Computed values

Q: What does r²SCAN+rVV10 give for MnCr₃O₈ [Cm, No. 8]?
A: The cell volume per atom is 11 Å3/atom.

Q: What does PET-OMat-S (machine-learned potential) give for In₄GeSb₂S [Fmm2, No. 42]?
A: The cell volume per atom is 33 Å3/atom.

Q: What does SevenNet-l3i5 (machine-learned potential) give for IrRuMnNb [F-43m, No. 216]?
A: The cell volume per atom is 15 Å3/atom.

Task: estimate the PET-OMat-S (machine-learned potential) result for La3Si2C2 [I4/mmm].
Answer: cell volume per atom 22 Å3/atom

Q: What does DFT (r2SCAN) give for YCaS₂ [C2/m, No. 12]?
A: The cell volume per atom is 22 Å3/atom.

Q: What does DFT-PBEsol give for NbTaO₅ [Cm, No. 8]?
A: The cell volume per atom is 18 Å3/atom.

Task: estimate the PET-OMat-S (machine-learned potential) result for hexagonal FeGe [P6/mmm].
Answer: cell volume per atom 14 Å3/atom
Measurements on FeGe (P213) find a volume of 12.89 Å³/atom (diffraction).

Q: What does GFN1-xTB (tight binding) give for diamond-cubic Ge?
A: The cell volume per atom is 24 Å3/atom.
In experiments on it, the volume is 22.63 Å³/atom (298 K, diffraction).

Q: What does DFT-PBEsol give for Nb8Fe [Fmmm]?
A: The cell volume per atom is 17 Å3/atom.

Task: estimate the DFT (r2SCAN) result for ordered BaHf₀.₅Zr₀.₂₅Ti₀.₂₅S₃ [I4mm, No. 107].
Answer: cell volume per atom 25 Å3/atom

Q: What does DFT-PBEsol give for ordered Zn₀.₅Mg₀.₅S₀.₇₅Se₀.₂₅ [Pmm2, No. 25]?
A: The cell volume per atom is 22 Å3/atom.

Q: What does MACE-MPA-0 (machine-learned potential) give for Zr₅HfC₃O₂ [Cm, No. 8]?
A: The cell volume per atom is 14 Å3/atom.

Q: What does DFT-PBEsol give for CuMo [P4/mmm, No. 123]?
A: The cell volume per atom is 13 Å3/atom.

Q: What does hybrid DFT (HSE06) give for Cd3SeTe2 [Cc]?
A: The cell volume per atom is 33 Å3/atom.

Q: What does MACE-MPA-0 (machine-learned potential) give for ordered In₀.₅Ga₀.₅Al₂NP₂ [Cm, No. 8]?
A: The cell volume per atom is 18 Å3/atom.

Task: estimate the DFT (r2SCAN) result for AlLuY₂N [P4/mmm, No. 123].
Answer: cell volume per atom 21 Å3/atom

Task: estimate the PET-OMAD-S (machine-learned potential) result for ZnCaAs [C2/m, No. 12].
Answer: cell volume per atom 22 Å3/atom

Task: estimate the DFT-PBEsol result for PbGeGa₂F₁₀ [C2, No. 5].
Answer: cell volume per atom 15 Å3/atom

Q: What does DFT (r2SCAN) give for NiWP [P-62m, No. 189]?
A: The cell volume per atom is 12 Å3/atom.

Task: estimate the DFT (r2SCAN) result for Sn₃Pd₂Cu₆ [C2/m, No. 12].
Answer: cell volume per atom 15 Å3/atom

Task: estimate the SevenNet-0 (machine-learned potential) result for Ga₂MgBa₂As₄ [C2/m, No. 12].
Answer: cell volume per atom 26 Å3/atom

Task: estimate the PET-MAD-S 1.6 (machine-learned potential) result for PtAuSn4 [P4/mmm].
Answer: cell volume per atom 24 Å3/atom

Q: What does DFT (r2SCAN) give for Sn₂Mg [C2/m, No. 12]?
A: The cell volume per atom is 25 Å3/atom.

Q: What does rVV10 give for ordered Mo₀.₅W₀.₅Te₂ [Pmn2₁, No. 31]?
A: The cell volume per atom is 27 Å3/atom.

Q: What does rVV10 give for ordered W₀.₅Mo₀.₅Se₀.₅Te₁.₅ [Pmn2₁, No. 31]?
A: The cell volume per atom is 25 Å3/atom.

Task: estimate the r²SCAN+D3(BJ) result for Sn₂TaS₆ [C2/m, No. 12].
Answer: cell volume per atom 22 Å3/atom

Q: What does WC give for Cs2NbI6 [Fm-3m]?
A: The cell volume per atom is 41 Å3/atom.

Task: estimate the DFT-PBEsol result for IrRuPtNiSi4 [Ima2].
Answer: cell volume per atom 13 Å3/atom

Q: What does DFT (LDA) give for Cu4MoWSe8 [I-4m2]?
A: The cell volume per atom is 22 Å3/atom.

Q: What does hybrid DFT (HSE06) give for ordered Ba₀.₅Ca₁.₅AuO₂Cl [Pm, No. 6]?
A: The cell volume per atom is 21 Å3/atom.

Task: estimate the SG4 result for MoNb₅ [Cmmm, No. 65].
Answer: cell volume per atom 17 Å3/atom

Task: estimate the DFT (r2SCAN) result for AlAg₂BS₄ [C2, No. 5].
Answer: cell volume per atom 19 Å3/atom